[DFT (PBE)] Cs2BaTe2 [Cmc21, orthorhombic]: atomic volume = 57.4 Å3/atom
[DFT (r2SCAN)] CaEuAs2 [P-6m2, hexagonal]: net magnetic moment μ = 1.69 μ_B/atom
[r²SCAN+D4] TeBr4 [I-43m, cubic]: atomic volume = 35.2 Å3/atom
[PET-MAD, by classical dynamics] ThCoB4 [P4/mmm, tetragonal], element: Co, temperature: 1600, vacancies: 2 (remark: an upper limit): log₁₀ of the cobalt self-diffusion coefficient (or its upper limit) from molecular dynamics with a universal machine-learning potential at 1600 K with 2% of Co sites vacant = -7.57 cm²/s
[r²SCAN+U] SrMn3O4 [R-3m, rhombohedral]: theoretical density = 5.34 g cm⁻³, energy above the convex hull of competing phases = 82 meV/atom
[DFT (r2SCAN)] NiPtTe [Pnma, orthorhombic]: bulk elastic modulus = 143 GPa
[DFT (r2SCAN)] ζ-Fe2N-type W2C: theoretical density = 16.89 g cm⁻³, energy above the convex hull of competing phases = 110 meV/atom, cohesive energy = 7.86 eV atom⁻¹, N(E_F) = 0.45 per eV per atom; vs experimental value: W2C (hexagonal): density 17.15 g/cm³ (X-ray), cohesive energy 8.44 eV per atom (atomization energy from thermochemical data at 298 K)
[DFT (r2SCAN)] GdTiGe [P4/nmm]: net magnetic moment μ = 0.00 μ_B/atom; vs experimental value: GdTiGe (I4/mmm): saturation moment per atom 2.333 μB (polycrystal, 10 K, saturation magnetisation)
[r²SCAN+rVV10] RbTlSe [P3m1, trigonal]: bulk elastic modulus = 19 GPa
[r²SCAN+U] NaFe2O3 [C2/m, monoclinic]: theoretical electronic band gap = 0.73 eV
[DFT (r2SCAN)] K2MnCrF6 [I4/mmm]: theoretical density = 3.42 g cm⁻³, energy above the convex hull of competing phases = 51 meV/atom, cohesive energy = 4.28 eV atom⁻¹
[DFT (r2SCAN)] Mn3Ni4Al [P4/mmm, tetragonal]: theoretical density = 7.24 g cm⁻³, energy above the convex hull of competing phases = 15 meV/atom, cohesive energy = 4.37 eV atom⁻¹, N(E_F) = 0.39 per eV per atom